DFT results

Compound; Symmetry; System; expt.; Functional; Remark; Result
lead metatantalate; P4/mmm, No. 123; +1.5% [001] uniaxial strain; -; r2SCAN0; -; computed E_g (direct) 4.791 eV
NbRh7; Fm-3m; -; -; DFT (PBEsol); -; resistivity ρ at 300 K 10.3 μΩ·cm
sodium dititanate; C2/m, No. 12; -; -; DFT (r2SCAN); without LO-TO splitting; ω_max(Γ) 913 cm^-1
Al2BaSe4; Cccm, No. 66; -; -; hybrid DFT (HSE06); -; computed E_g (direct) 4.133 eV
Ba2BiO6Ta; C2/m, No. 12; -2% [001] uniaxial strain; Ba2BiO6Ta (R-3): band gap = 3.2 eV (film, 40 nm, optical absorption); DFT (r2SCAN); -; computed E_g (direct) 2.822 eV
Ag3Ga; P-6m2, No. 187; -; -; MS-PBEl; doubtful; mean magnitude of the group velocity on the Fermi surface 11.14 10⁵ m/s
CoMo3; C2/m; -; -; DFT-LDA; -; magnetic moment per atom 0.29 μB/atom
AgInPbS3; Cm, No. 8; -; -; DFT (PBEsol); -; "lowest q = 0 optical phonon frequency ν_opt (minus sign if imaginary) 31.09 cm^-1; average ε_∞ 7.818; static refractive index n(0) averaged over directions 2.796"